Simulation summary

formula & symmetry & experiment & theory & result \\
\hline
In6Se7 & P21/m & smallest direct gap = 0.77 eV (300 K, microthermoreflectance) & HSE06 & calculated minimum direct band gap 0.42 eV \\
Ti$_3$W & P2$_1$/m & - & r2SCAN & net magnetic moment μ 0.0 Bohr magnetons per atom \\
AgInGeSe$_4$ & I$\bar{4}$ & - & HSE06 & calculated minimum direct band gap 1.86 eV \\
MnAlSn & P4/nmm & - & r2SCAN & B$_0$ 69 GPa \\